Calculated properties

Task: estimate the DFT-r2SCAN result for N-site Br in wurtzite AlN [P6<sub>3</sub>mc, No. 186] (site fraction 1/36).
Answer: lattice constant a 3.129 Å, lattice constant c 5.045 Å, mean distance from the doped site to its 4 nearest neighbours 2.453 Å and change in volume per atom 2.809 %

Q: What does DFT-r2SCAN give for Co<sub>2</sub>GeSc<sub>2</sub>Si [P4mm, No. 99]?
A: The elastic constant C33 is 193.6 GPa, the elastic constant C44 is 63.60 GPa, the Poisson's ratio (Hill average) is 0.243, the longitudinal speed of sound in a polycrystal is 6.402 km/s, the transverse speed of sound in a polycrystal is 3.731 km/s and the elastic Debye temperature is 495.4 K.

Task: estimate the DFT-HSE06 result for AgHgSI [Pmma].
Answer: volume 30.5 Å³/atom
Experiment gives AgHgSI (Pmma) a volume of 29.06 Å³/atom (diffraction).

Q: What does DFT-PBEsol give for a neutral O interstitial in Ga<sub>2</sub>HfZr [C2, No. 5] (32-atom supercell, referenced to the pure elements)?
A: The formation energy is -4.00 eV.

Q: What does DFT-r2SCAN give for CdNi<sub>4</sub>Sc [F-43m, No. 216]?
A: The density of states within about 0.4 eV of the Fermi level is 0.760 states/eV per atom.

Task: estimate the DFT-HSE06 result for the (110) face of Ca<sub>4</sub>Sr<sub>3</sub>Zn [P4/mmm, No. 123] (film thickness 13.7 Å).
Answer: calculated band gap 0.00 eV

Q: What does DFT-HSE06 give for Hf substituting for Sc in MgSc2Co [P4/mmm] (1 in 16) (remark: doubtful: it includes the strain energy of another functional's geometry)?
A: The substitution energy is 0.32 eV.

Task: estimate the DFT-PBEsol result for a neutral Fe-on-Pt antisite in Fe<sub>3</sub>Ni<sub>4</sub>Pt [R-3m, No. 166] (cell size N<sub>atoms</sub> = 32).
Answer: density of states within about 0.4 eV of the Fermi level 1.077 states/eV per atom, spin polarisation near the Fermi level -51.00 %, net spin moment of the cell 45.12 μB and largest spin moment on one atom 2.651 μB

Task: estimate the DFT-r2SCAN result for Ga2SiGeO6 [P31m].
Answer: volume 12.0 Å³/atom

Task: estimate the DFT-r2SCAN result for a neutral vacancy on the B sublattice (4-fold site) in B<sub>3</sub>Ir [P-6m2, No. 187] (supercell of 72 atoms, under iridium-rich conditions) (remark: doubtful).
Answer: formation energy 0.12 eV

Q: What does DFT-r2SCAN give for Pd-site Pt in Co<sub>3</sub>Ge<sub>3</sub>PdSi [Cm, No. 8] (site fraction 1/4)?
A: The density of states within about 0.4 eV of the Fermi level is 0.517 states/eV per atom.

Task: estimate the DFT-HSE06 result for Rh-site Fe in PtRh<sub>3</sub> [Pm-3m, No. 221] (site fraction 1/24) (remark: doubtful: the cells may be in different spin or electronic states, so their differences needn't come from the stated change).
Answer: substitution energy -1.91 eV

Q: What does DFT-PBEsol give for KUO3 [Pm-3m]?
A: The volume is 15.7 Å³/atom.

Task: estimate the r2SCAN+rVV10 result for a neutral He interstitial in CaNi<sub>2</sub>O<sub>6</sub>Ru [R3, No. 146] (cell size N<sub>atoms</sub> = 40).
Answer: density of states within about 0.4 eV of the Fermi level 0.244 states/eV per atom, spin polarisation near the Fermi level 10.63 %, net spin moment of the cell 23.96 μB and largest spin moment on one atom 1.725 μB

Q: What does PET-MAD-S 1.6 (machine-learned potential) give for Ag<sub>2</sub>Pt [P2/m, No. 10]?
A: The formation energy is -0.01 eV/atom.

Task: estimate the DFT-HSE06 result for the (0001) face of S<sub>2</sub>Sc<sub>3</sub> [R-3c, No. 167] (film thickness 5.8 Å).
Answer: work function 4.33 eV